Computed values

formula, symmetry, case, lab value, method, remark, result
α-Li₂IrO₃, C2/m, "Bi dopant on an Ir site, substitution level 1/6", undoped Li2IrO3 (C2/m): band gap = 0.34 eV (optical conductivity onset), DSH+SOC, -, calculated widest gap near the Fermi level 1.706 eV; calculated gap between filled and empty levels 1.102 eV
tetragonal CeS2, P4/nmm, "(100) slab, slab thickness = 16.0 Å", -, DFT (r2SCAN), -, surface energy 0.3 J/m²
trigonal In3GaPAs3, P3m1, "(11-20) slab, slab thickness = 6.3 Å", -, PBEsol+D3(BJ), -, electron affinity 4.2 eV
tetragonal Cu5Al2Si, I4/mmm, "(100) slab, slab thickness = 9.4 Å", -, DFT-PBEsol, -, work function 4.6 eV
tetragonal Mo5Ag2, I4/mmm, "In(Ag), substitution level 1/10", -, DFT (r2SCAN), -, lattice constant a 3.126 Å; lattice constant c 23.59 Å; mean distance from the doped site to its 14 nearest neighbours 3.082 Å; change in volume per atom 1.530 %
orthorhombic ordered Hf1.5Zr0.5Co, Pmc21, "(110) slab, slab thickness = 3.8 Å", -, DFT-PBEsol, -, density of states within about 0.2 eV of the Fermi level 1.363 states/eV per atom
monoclinic GaAl3As2Sb2, Pm, -, -, PET-OMAD-S+D3(BJ) (machine-learned potential), -, shear modulus (Hill average) 31.67 GPa; Young's modulus (Hill average) 81.18 GPa; Poisson's ratio (Hill average) 0.282; Vickers hardness (empirical estimate) 4.782 GPa; longitudinal speed of sound in a polycrystal 4.792 km/s; transverse speed of sound in a polycrystal 2.642 km/s
Sc2Mo2C3, C2/m, "(001) surface, 10.3 Å film", -, TASK, -, work function 3.5 eV
tetragonal AgCuPS4, I-4, "As(P), substitution level 1/5", -, optPBE-vdW, doubtful: it includes the strain energy of another functional's geometry, substitution energy 1.0 eV
RaB2SnO6, R-3, "neutral B interstitial, 40-atom cell", -, r2SCAN+D3(BJ)-ATM, -, net spin moment of the cell 1 μB; largest spin moment on one atom 0.566 μB
Ti2NiB2, P4/mbm, "Mn substituting for Ni, 1 in 8", -, HSE12s, -, density of states within about 0.4 eV of the Fermi level 0.370 states/eV per atom
double perovskite Ba2MgMoO6, -, -, a = 8.084 Å, hybrid DFT (HSE06), -, lattice constant a 8.075 Å; density 6.192 g/cm³; mean distance to the nearest neighbour 2.124 Å; mean distance from Ba to its 12 nearest neighbours 2.857 Å
hexagonal La3PdSn3Ge2, P-62m, "(10-10) slab, slab thickness = 6.6 Å", -, DFT (r2SCAN), -, work function 2.4 eV
cubic Ba2GaSn6, Fm-3m, -, -, DFT-PBEsol, -, bulk modulus 37 GPa
orthorhombic SrIn5, Cmmm, -, -, DFT (r2SCAN), -, volume 28 Å³ per atom
tetragonal LaPtInGa2, P4/nmm, "(100) slab, slab thickness = 8.8 Å", -, PET-MAD-S 1.6 (machine-learned potential), -, surface energy 1.1 J/m²
trigonal SrIn2Ge2O8, P-3, -, -, DFT (r2SCAN), -, calculated band gap 2.8 eV
cubic Sr2MgAg, Fm-3m, "Ba(Sr), substitution level 1/16", -, rMS-RPBEl, -, substitution energy 0.0 eV
Cu2ZnSnS4, I-4, "Fe substituting for Zn, 1 in 4", -, DFT (r2SCAN), -, lattice constant a 5.406 Å; lattice constant c 10.84 Å; mean distance from the doped site to its 4 nearest neighbours 2.319 Å; change in volume per atom -0.113 %
orthorhombic Cu2LaSbO2SSe, Imm2, -, -, hybrid DFT (HSE06), -, energy of mixing from Cu2Sb2O2SSe and Cu2La2O2SSe in the P4mm structure -51.51 meV/atom
tetragonal PdGa4Al, I4/mcm, "Ga(Pd)⁰, 24-atom cell, μi = μi(pure element)", -, DFT-PBEsol, doubtful, formation energy 2.5 eV
monoclinic SrY4Pt4, C2/m, -, -, SG4, -, density of states within about 0.4 eV of the Fermi level 0.686 states/eV per atom
rhombohedral CaMgTi2O6, R3, "Ga(Mg), substitution level 1/4", -, DFT (LDA), -, net spin moment of the cell 0.983 μB; largest spin moment on one atom 0.143 μB
D022 NbAl3, -, "In(Nb), x_In = 11.1%", -, HISS, -, density of states within about 0.4 eV of the Fermi level 0.187 states/eV per atom
tetragonal TaRh2Al, P4/mmm, "(110) slab, slab thickness = 4.1 Å", -, DFT-PBEsol, -, density of states within about 0.2 eV of the Fermi level 0.768 states/eV per atom
rhombohedral Y2CI2, R-3m, "2D slab, 1-layer slab", -, DFT (LDA), -, calculated band gap 0.4 eV
TlCO2H, -, "(001)-cut slab, thickness ≈ 9 Å", -, MS0, -, ionization potential 6.4 eV
tetragonal ThNiSi, I41md, "(110) slab, slab thickness = 10.0 Å", -, hybrid DFT (HSE06), -, calculated band gap 0.0 eV
monoclinic Y5ScP2As3Sb, Cm, -, -, DFT-PBEsol, -, density of states within about 0.4 eV of the Fermi level 0.142 states/eV per atom; shear modulus (Hill average) 51.56 GPa; Young's modulus (Hill average) 127.9 GPa; highest zone-centre vibration of the computed cell 289.6 cm⁻¹; energy of mixing from Sc6P2As3Sb and Y6P2As3Sb in the C2/m structure 23.61 meV/atom; Poisson's ratio (Hill average) 0.240
Ca2Pt2Cd, Immm, "(010) surface, 11.6 Å film", -, r2SCAN+SOC, -, work function 3.4 eV
SnGeSe4, -, "Sb substituting for Sn in a sheet, 1 in 4", -, hybrid DFT (HSE06), -, calculated widest gap near the Fermi level 0.528 eV; calculated gap between filled and empty levels 0.000 eV
orthorhombic RuPd5GeSi2, Amm2, "(110) slab, slab thickness = 3.5 Å", -, hybrid DFT (HSE06), doubtful: it includes the strain energy of another functional's geometry, surface energy 1.5 J/m²